Crystal & Space group & Case & lab value & Method & Remark & Result \\
\hline
Au6Ag5Sn & - & (010) film, film thickness ca. 9 Å, Miller–Bravais indices {11-20} in the hexagonal parent, Li substitution at the outermost Ag positions & - & r2SCAN & - & density of states within about 0.2 eV of the Fermi level 0.333 states/eV per atom \\
CaSe2O5 & C2/c & (001) surface, 13.4 Å film & - & r2SCAN & - & surface energy 0.25 J/m² \\
orthorhombic Si8C7Ge & Pmm2 & neutral Si monovacancy (site 3 of 6), 64-site supercell, all Δμ = 0 relative to the elemental phases & - & PBEsol & - & formation energy 5.74 eV \\
clinopyroxene MgGeO3 & - & B atom occupying a Ge lattice site, x_B = 25% & undoped MgGeO3 (Pbca): optical gap 5.68 eV (polycrystal, 295 K, diffuse reflectance) & HISS & doubtful & computed widest gap near the Fermi level 3.884 eV \\
trigonal CsHgBiF6 & P312 & (11-20) surface, film thickness 12.5 Å & - & r2SCAN+D4 & - & ionization potential 6.85 eV \\
hexagonal CaMn6As4 & P-6m2 & neutral antisite Ca on the As sublattice (9-fold site), 33-site supercell, all Δμ = 0 relative to the elemental phases & - & LDA & not the ground state; doubtful: it includes the strain energy of another functional's geometry & formation energy 3.85 eV \\
tetragonal AgCu2PSe4 & I-42m & - & - & SevenNet-l3i5 (machine-learned potential) & - & lowest optical phonon at the zone centre (negative if imaginary) 16.01 cm⁻¹ \\
tetragonal CdSn4Te5 & I4/m & (100) surface, film thickness 14.8 Å & - & HSE06 & - & ionization potential 4.32 eV \\
tetragonal SrRuFeGe2 & I-4m2 & neutral Ru monovacancy, 25-site supercell, all Δμ = 0 relative to the elemental phases & - & HSE06 & doubtful: it includes the strain energy of another functional's geometry & formation energy 1.65 eV \\
tetragonal La3Fe2B2N3 & I4/mmm & (100) surface, film thickness 7.3 Å & - & r2SCAN+rVV10 & - & net magnetic moment 0.40 μB per atom \\
Na3MoO3F3 & R3 & neutral F vacancy, 30-atom cell & - & DSH & doubtful: the result may have an error that comes from the set-up or the analysis & largest spin moment on one atom 0.435 μB \\
In2GaAl3P6 & Pm & neutral In interstitial, 24-atom cell & - & mBEEF & - & computed widest gap near the Fermi level 0.659 eV; computed gap between filled and empty levels 0.000 eV \\
LaPbO2Cl & P21/m & (010) surface, 8.2 Å film & - & PBEsol & - & surface energy 0.55 J/m² \\
tetragonal PtPdSi & P4/nmm & Ga atom occupying a Si lattice site, 1 out of 8 & - & MS-B86bl & - & density of states within about 0.4 eV of the Fermi level 0.142 states/eV per atom \\
LiYI4 & P2/m & sheet, 1 layer & - & HSE06+D3 & - & ionization potential 7.01 eV \\
Sr2SnF8 & C2/m & Sb substituting for Sn, 1 in 4 & - & r2SCAN+rVV10 & doubtful: it includes the strain energy of another functional's geometry & substitution energy 2.54 eV \\
PdAu2Sn6 & - & (100) film, thickness: approx. 10 Å, indexing: ordered cell & - & r2SCAN & doubtful & density of states within about 0.2 eV of the Fermi level 0.470 states/eV per atom \\
ilmenite ZnSnO3 & - & Zr atom occupying a Zn lattice site, 1 out of 8 & undoped ZnSnO3 (R-3): optical gap 3.7 eV (at an unstated temperature, by optical absorption) & PBEsol & - & computed widest gap near the Fermi level 1.153 eV; computed gap between filled and empty levels 0.764 eV \\
monoclinic Rh5PtAl6 & C2/m & Cd atom occupying an Al lattice site (next to 6 Al, 2 Pt and 6 Rh), 1 out of 18 & - & HSE06 & - & substitution energy 2.07 eV \\
cubic Sc6Ga2O & Fm-3m & neutral interstitial N, 36-site supercell, all Δμ = 0 relative to the elemental phases & - & vdW-DF3-opt2 & doubtful: it includes the strain energy of another functional's geometry & formation energy -5.35 eV \\
orthorhombic Pd3Ge & Pnma & (010) surface, film thickness 3.9 Å & - & HISS & - & work function 4.46 eV \\
orthorhombic CaMg5Ag2 & Immm & (100) surface, film thickness 7.2 Å & - & r2SCAN & - & mean distance to the nearest neighbour 2.862 Å; distance between the film's outermost nuclei 5.963 Å; shortest distance between two atoms 2.807 Å \\
rhombohedral ordered InP0.375As0.625 & R3m & neutral antisite As on the P sublattice (site 2 of 3), 48-atom simulation cell & - & r2SCAN0 & - & computed widest gap near the Fermi level 1.498 eV; computed gap between filled and empty levels 1.498 eV \\
trigonal La3N2S & P-3m1 & (11-20) surface, film thickness 5.7 Å & - & HSE06 & doubtful: it includes the strain energy of another functional's geometry & surface energy 1.29 J/m² \\
K2MgGeS4 & I-42m & (100) surface, 11.4 Å film & - & LDA & doubtful: it includes the strain energy of another functional's geometry & surface energy 0.34 J/m² \\
tetragonal YScCu & I4mm & (110) surface, film thickness 11.7 Å & - & r2SCAN & - & density of states within about 0.2 eV of the Fermi level 1.262 states/eV per atom \\
triclinic Co4Cu3PtNi6 & P1 & - & - & PBEsol & - & formation energy 0.04 eV per atom \\
trigonal Ta3Cr8Ga & P3m1 & neutral Ta monovacancy (next to 12 Cr, 3 Ga and 1 Ta), 36-site supercell, all Δμ = 0 relative to the elemental phases & - & r2SCAN & - & formation energy 5.21 eV \\
tetragonal Ca2La4As3N2 & I4/mmm & neutral La monovacancy, 33-site supercell, all Δμ = 0 relative to the elemental phases & - & r2SCAN & - & formation energy 1.94 eV \\
cubic CoAl12 & Im-3 & (001) surface, film thickness 7.4 Å & - & r2SCAN & - & mean distance to the nearest neighbour 2.593 Å; distance between the film's outermost nuclei 6.412 Å; shortest distance between two atoms 2.485 Å \\
orthorhombic Hf2NbAl & Cmcm & (010) surface, film thickness 14.8 Å & - & HSEsol & doubtful: it includes the strain energy of another functional's geometry & surface energy 2.38 J/m² \\
In4NP2As & Cm & (010) surface, 4.0 Å film & - & PBEsol & - & electron affinity 3.76 eV \\